ordered TiMoS2.5Te1.5 (space group P3m1, #156) was studied in optB86b-vdW, where its density of states within about 0.4 eV of the Fermi energy equals 0.477 states/eV per atom.
Within MACE-MPA-0 (machine-learned potential), the lanthanum nickel palladium arsenide LaNiPdAs2 (space group I-4m2, #119) (+0.5% isotropic strain within the (110) plane) is found to have an average volume per atom of 18.7 A^3/atom.
Within DFT-r2SCAN, half-Heusler BiRhZr (ε_biax = +2% in the (001) plane, all other strains zero) (remark: without LO-TO splitting) is found to have a highest phonon wavenumber at q = 0 (without LO–TO splitting) of 178 cm⁻¹.
Within DFT-PBEsol, AlGa2SbTe3 (space group Cm, #8) (remark: without LO-TO splitting) is found to have a highest phonon wavenumber at q = 0 (without LO–TO splitting) of 355 cm⁻¹.
copper selenite (space group P-1, #2) (at 6 gigapascals) was studied in rVV10 (remark: not the ground state), where its frequency of the lowest Γ-point optical mode (negative values denote imaginary frequencies) equals 77.44 cm⁻¹.
LiKGeCl6 (space group F-43m, #216) was studied in DFT-HSE06 (remark: without LO-TO splitting), where its highest phonon wavenumber at q = 0 (without LO–TO splitting) equals 330 cm⁻¹.
CdMg5TeS2Se3 (space group Pmm2, #25) was studied in DFT-PBEsol, where its harmonic mean of the directional hole effective masses equals 0.371 m₀, its arithmetic mean of the Voigt and Reuss shear moduli equals 40.85 GPa, its Hill-averaged Young's modulus equals 101.5 GPa, its ω_max(Γ) of the simulation cell equals 321.4 cm⁻¹, its formation energy referenced to the Pmm2 phases of Mg5CdS3Se3 and Mg5CdTe3Se3 equals 21.70 meV atom⁻¹ and its Poisson's ratio (Voigt–Reuss–Hill average) equals 0.243.
the lithium vanadium oxide Li5VO5 (space group C2/m, #12) was studied in DFT-PBEsol, where its heat of formation equals -2.17 eV atom⁻¹.
Within r2SCAN+SOC, intermetallic Ta3Pd2 (space group I4/mmm, #139) (+1% isotropic strain within the (001) plane) (remark: doubtful) is found to have an E_strained − E_unstrained of 2.666 meV atom⁻¹.
the barium lead selenide BaPbSe2 (space group R-3m, #166) was studied in DFT-r2SCAN, where its theoretical E_g^dir equals 1.982 eV.
ordered W0.5Mo0.5S1.75Se0.25 (space group P3m1, #156) (-1.5% isotropic strain within the (0001) plane) was studied in r2SCAN+D3(BJ) (remark: without LO-TO splitting), where its highest phonon wavenumber at q = 0 (without LO–TO splitting) equals 479 cm⁻¹.
intermetallic W2PtPd3 (space group Pmm2, #25) was studied in DFT-r2SCAN, where its theoretical band gap equals 0.00 eV.
Cd4SnS4Te (space group R3m) was studied in PET-OMat-S (machine-learned potential), where its heat of formation equals -0.42 eV atom⁻¹.
Within LDA (VWN), Sc3GeSe2 (space group Immm, #71) is found to have a density of states within about 0.2 eV of the Fermi energy of 0.338 states/eV per atom.
CdAg2GeS2Te2 (space group Fmm2, #42) was studied in MS0, where its density of states within about 0.2 eV of the Fermi energy equals 0.059 states/eV per atom.
rocksalt barium oxide (space group Fm-3m, #225) (+1% isotropic strain within the (001) plane) was studied in DFT-r2SCAN (remark: doubtful: two programs disagree under PBEsol; without LO-TO splitting), where its highest phonon wavenumber at q = 0 (without LO–TO splitting) equals 128 cm⁻¹. Experimentally, unstrained BaO (Fm-3m) has a highest zone-centre phonon of 146 cm⁻¹ (infrared TO mode).
Within DFT-r2SCAN, sodium hexafluorotitanate (space group P-62m, #189) is found to have an average volume per atom of 10.3 A^3/atom. Experimentally, Na2TiF6 (P-3m1) has a volume of 13.93 Å³/atom (diffraction).
Sr2Zn3Ge (space group Pmm2) was studied in DFT-HSE06, where its frequency of the lowest Γ-point optical mode (negative values denote imaginary frequencies) equals 76.42 cm⁻¹.
Within DFT-PBEsol, ordered Hg0.5Zn0.5SnS2 (space group C2/m, #12) is found to have a heat of formation of -0.39 eV atom⁻¹.
Within PET-OMat-S (machine-learned potential), intermetallic VRuPt2 (space group P4/mmm, #123) is found to have an arithmetic mean of the Voigt and Reuss shear moduli of 148.0 GPa, a Hill-averaged Young's modulus of 371.4 GPa, an elastic modulus C11 of 394.8 GPa, an elastic modulus C12 of 202.9 GPa, an elastic modulus C13 of 165.1 GPa and an elastic modulus C33 of 413.8 GPa.
Within DFT-PBEsol, the lithium yttrium rhodium antimonide LiYRhSb (space group F-43m, #216) is found to have an average volume per atom of 17.6 A^3/atom.
cotunnite HfO2 (space group Pnma) was studied in DFT-HSE06, where its theoretical band gap equals 5.01 eV. In the lab, HfO2 (phase not stated) shows a band gap of 5.8 eV (approximate value).
intermetallic Cu6InSn (space group Fm-3m, #225) was studied in MS2, where its average volume per atom equals 13.5 A^3/atom.
Within PET-MAD-S 1.6 (machine-learned potential), strontium orthogermanate (space group I4/mmm, #139) (ε_biax = +1.5% in the (001) plane, all other strains zero) is found to have an E_strained − E_unstrained of 4.870 meV atom⁻¹ and an average in-plane stress (tensile positive) of 3.841 GPa.